First-principles data

We ran DFT (LDA) on monoclinic Rb2PbHfSe4 (P2/m, no. 10) and found that its volume is 28.7 Å³/atom.

When tetragonal Sr3In2O6 (I4/mmm, no. 139) (biaxially strained by +0.75% in the (001) plane) is calculated with DFT-PBEsol, the volume is 15.8 Å³/atom.

When trigonal Ir2Ga2Sn (P-3m1, no. 164) is calculated with PET-OMat-S (machine-learned potential), the volume is 17.9 Å³/atom.

When orthorhombic SrAg2GeS4 (Pmn2_1, no. 31) (biaxially strained by -1.5% in the (100) plane) is calculated with DFT-r2SCAN, the volume is 23.6 Å³/atom.

When cubic Mg2AlNbO6 (Fm-3m, no. 225) is calculated with DFT-r2SCAN, the volume is 10.8 Å³/atom.

We ran DFT-PBEsol on PdGa2F5 (P4/mmm) and found that its volume is 16.7 Å³/atom.

We ran DFT-HSE06 on cubic K3ScF6 and found that its volume is 18.4 Å³/atom.

We ran OFR2 on cubic Fe2O3 (Ia-3, no. 206) and found that its volume is 10.0 Å³/atom. In experiments on Fe2O3 (R-3c), the volume is 10.06 Å³/atom (diffraction).

When orthorhombic Sc7Ge2Te2 (Imm2, no. 44) is calculated with DFT-PBEsol, the volume is 21.7 Å³/atom.

When cubic GaSb (Pa-3, no. 205) (biaxially strained by +0.8% in the (111) plane) is calculated with DFT-r2SCAN, the volume is 26.8 Å³/atom.

When NaGaSi (P4/nmm) is calculated with DFT-PBEsol, the volume is 20.6 Å³/atom.

When tetragonal Al2AsBi (I-42d, no. 122) is calculated with DFT-PBEsol, the volume is 27.0 Å³/atom.